Calculated properties

Sn3CO8 (P3m1, no. 156) by MACE-MPA-0 (machine-learned potential) → cell volume per atom 23.1 Å3/atom
hexagonal La2O3, (0001) plane strained biaxially by +1.6% by r2SCAN meta-GGA → cell volume per atom 16.6 Å3/atom [experiment: unstrained La2O3 (Ia-3): volume = 18.62 Å³/atom (diffraction)]